DFT results

Task: estimate the HSE06 result for ordered GaP₀.₅As₀.₅ (P3m1, trigonal) ((0001) plane strained biaxially by +0.5%).
Answer: computed electronic band gap 1.62 eV
Experiment gives unstrained GaP0.5As0.5 (alloy, F-43m) a band gap of 2.0 eV (300 K).

Q: What does LDA give for TlLiO₂ (P3m1, trigonal)?
A: The computed electronic band gap is 0.91 eV.